DFT results

## MgAuGa (F-43m)
r2SCAN meta-GGA results
atomic volume: 19.8 A^3/atom
experiment: MgAuGa (P-62m): volume 17.62 Å³/atom (296 K, diffraction)

## Cs2AgRhCl6 (P-3m1, No. 164), +1% biaxial strain in the (10-10) plane
GGA-PBEsol results
atomic volume: 29.1 A^3/atom

## Hf2CN4 (P-3m1, No. 164), -2% uniaxial strain along [0001]
vdW-DF-cx results
atomic volume: 12.1 A^3/atom

## Au4Cd2Sn3BiSb2 (I-42m)
r2SCAN meta-GGA results
atomic volume: 25.2 A^3/atom

## MgZn5Te6 (P3m1, No. 156)
r2SCAN meta-GGA results
atomic volume: 29.4 A^3/atom

## Ta3WSi2 (Fmm2)
TM results
atomic volume: 15.5 A^3/atom

## RbCdYBr5Cl (P1), +2% uniaxial strain along [001]
GGA-PBEsol results
atomic volume: 36.5 A^3/atom

## TaPdNi2Ge2 (P4mm, No. 99)
r2SCAN meta-GGA results
atomic volume: 14.0 A^3/atom

## Tl3TeBr (C2/m, No. 12), +3% biaxial strain in the (100) plane
SevenNet-l3i5 (machine-learned potential) results
atomic volume: 38.9 A^3/atom

## Mg2PdPtH8 (C2/m, No. 12)
HSE06 hybrid DFT results
atomic volume: 9.4 A^3/atom

## NiRhAl2 (I-4m2, No. 119)
GGA-PBEsol results
atomic volume: 12.8 A^3/atom

## ordered Ge0.125Si0.875 (Amm2, No. 38)
vdW-DF-cx results
atomic volume: 20.6 A^3/atom

## Bi2S3 (C2/m, No. 12)
DFT-LDA results
atomic volume: 24.4 A^3/atom
experiment: Bi2S3 (Pnma): volume 25.36 Å³/atom (diffraction)

## CsRbLiInH6 (P3m1), -0.8% biaxial strain in the (0001) plane
PET-MAD-S 1.6 (machine-learned potential) results
atomic volume: 16.9 A^3/atom

## BaSn2O3 (C2/c, No. 15)
SevenNet-l3i5 (machine-learned potential) results
atomic volume: 22.3 A^3/atom

## TiNb2 (I4/mmm, No. 139)
vdW-DF3-opt2 results
atomic volume: 17.3 A^3/atom